{"formula": "Mg2HfTiN4", "sg": "R-3m", "xc": "DFT-HSE06", "net moment [μB per atom]": 0.00}
{"formula": "BaPbTiO4", "sg": "P21", "xc": "DD-r2SCANH with spin-orbit coupling", "calculated band gap [eV]": 4.95}
{"formula": "NaLu2TaO4F4", "sg": "I-42m", "xc": "DD-r2SCANH with spin-orbit coupling", "calculated band gap [eV]": 9.00}
{"formula": "Al3SbSe4", "sg": "C2/m", "xc": "DFT-r2SCAN", "electronic permittivity by r2SCAN": 5.83}
{"formula": "MnFe3Al2", "sg": "Cmmm", "xc": "DFT-PBEsol", "energy of formation [eV per atom]": -0.21}
{"formula": "Be6Nb2VN9", "sg": "P1", "xc": "DFT-r2SCAN", "energy of formation [eV per atom]": -1.09}
{"formula": "ZrOsP", "sg": "P-62m", "xc": "DFT-r2SCAN", "density [g/cm³]": 11.27, "energy above competing phases [meV/atom]": 26, "cohesive energy [eV/atom]": 6.74, "states at Fermi level [per eV per atom]": 0.67}
{"formula": "hexagonal cadmium(II) sulfide", "xc": "DD-r2SCANH with spin-orbit coupling", "calculated band gap [eV]": 2.71, "experiment": "band gap 2.42 eV"}